Calculated properties

Crystal	Symmetry	System	Method	Result	experiment
tetragonal Cd2SeS	P-4m2, #115	biaxially strained by -0.75% in the (001) plane	DFT-PBE	lowest zone-center optical phonon frequency (negative if imaginary) 47.41 cm⁻¹	-
cubic Hf-Co compound HfCo2	Fd-3m, #227	pressurized to 6 GPa	DFT-PBE	lowest zone-center optical phonon frequency (negative if imaginary) 105.7 cm⁻¹	-
tetragonal PZT 50/50 (Pb2ZrTiO6)	P4mm, #99	uniaxial [001] strain of -3%	DFT-PBE	lowest zone-center optical phonon frequency (negative if imaginary) 39.58 cm⁻¹; ⟨ε∞⟩ 6.347; n∞ (orientational average) 2.519; Δn (ne − no) -0.084	PbZr0.5Ti0.5O3 (alloy, P4mm): refractive index 2.54 (film, ellipsometry at 633 nm); PbZr0.5Ti0.5O3 (perovskite, P4mm): electronic permittivity 5.64 (film, spectroscopic ellipsometry)
InTe	C2/m	on the lattice of InSe	PBE+D3(BJ)	lowest zone-center optical phonon frequency (negative if imaginary) 32.89 cm⁻¹	-
rhombohedral lithium gold tantalum oxide LiAuTa2O6	R3, #146	-	SevenNet-l3i5 (machine-learned potential)	lowest zone-center optical phonon frequency (negative if imaginary) 48.57 cm⁻¹	-
hexagonal potassium lithium selenide KLiSe2	P6_3/mmc, #194	-	SevenNet-0 (machine-learned potential)	lowest zone-center optical phonon frequency (negative if imaginary) -27.30 cm⁻¹	-
tetragonal niobium tantalum carbide NbTaC2	P4/mmm, #123	-	DFT-PBEsol	lowest zone-center optical phonon frequency (negative if imaginary) 180.7 cm⁻¹	-
platinum diselenide (PtSe2)	-	nanosheet, +0.5% in-plane uniaxial strain perpendicular to the shortest lattice vector	DFT-PBEsol	lowest zone-center optical phonon frequency (negative if imaginary) 177.3 cm⁻¹	-
monoclinic niobium pentoxide (Nb2O5)	P2/m, #10	-	DFT-PBEsol	lowest zone-center optical phonon frequency (negative if imaginary) -191.9 cm⁻¹; ⟨ε∞⟩ 6.437; n∞ (orientational average) 2.537	refractive index 2.6 (H, at 632.8 nm)
trigonal FeMoPSb	P3m1, #156	-	MACE-MPA-0 (machine-learned potential)	lowest zone-center optical phonon frequency (negative if imaginary) 115.5 cm⁻¹	-
half-Heusler yttrium platinum bismuthide	-	-	MACE-MPA-0+D3(BJ) (machine-learned potential)	lowest zone-center optical phonon frequency (negative if imaginary) 120.6 cm⁻¹	-
monoclinic lanthanum scandium indium nitride La2Sc2InN5	C2/m, #12	-	PET-OMat-S (machine-learned potential)	lowest zone-center optical phonon frequency (negative if imaginary) -142.4 cm⁻¹	-
tetragonal lead titanium ruthenium oxide Pb2TiRuO6	P4/mmm, #123	-	PET-OMat-S (machine-learned potential)	lowest zone-center optical phonon frequency (negative if imaginary) -101.7 cm⁻¹	-
Ta3MoSe6	R3	-	PET-OMAD-S (machine-learned potential)	lowest zone-center optical phonon frequency (negative if imaginary) 88.79 cm⁻¹	-
In4PAs2Sb	Pm	-	PET-MAD-S 1.6 (machine-learned potential)	lowest zone-center optical phonon frequency (negative if imaginary) 36.73 cm⁻¹	-
rhombohedral In3AlP2Bi2	R3m, #160	-	SevenNet-l3i5 (machine-learned potential)	lowest zone-center optical phonon frequency (negative if imaginary) 20.18 cm⁻¹	-